| Compound | Symmetry | System | experiment | Functional | Remark | Computed E_gap [eV] |
|---|---|---|---|---|---|---|
| Y₂Al₃BN₆ | P3m1 | on the lattice of In2Al3BN6 | - | PBE0 | - | 3.47 |
| Rb₂PdC₂ | P-3m1 | +1.5% biaxial strain in the (0001) plane, other dimensions held | Rb2PdC2 (P-3m1): optical gap = 2.77 eV (at the absorption edge's inflection point, at an unstated temperature, by diffuse reflectance, on a powder) | PW91 | - | 1.49 |
| BiSbSeTe₂ | R3m | - | - | PBE+D3(BJ) | doubtful: the gap is so narrow that the bands may be crossed or inverted | 0.13 |
| Lu2O3 | R3m | - | Lu2O3 (cubic, Ia-3): band gap = 5.8 eV | optB88-vdW | - | 2.74 |
| Pb₂HfZrO₆ | P4/mmm | on the lattice of Pb2HfTiO6 | - | LDA | - | 2.34 |
| Mg₂ZnO₃ | I4/mmm | +0.75% biaxial strain in the (001) plane | - | LDA | - | 2.28 |
| ScIn₂GaO₆ | R3 | - | - | GW (G0W0 from PBEsol) | - | 3.81 |
| InAlN₂ | P3m1 | - | Al0.5In0.5N (alloy, wurtzite, P63mc): optical gap = 2.56 eV (film, sputtered on sapphire, degenerate n-type 10^20-10^21 cm-3, Burstein-Moss shifted) | LDA | - | 0.68 |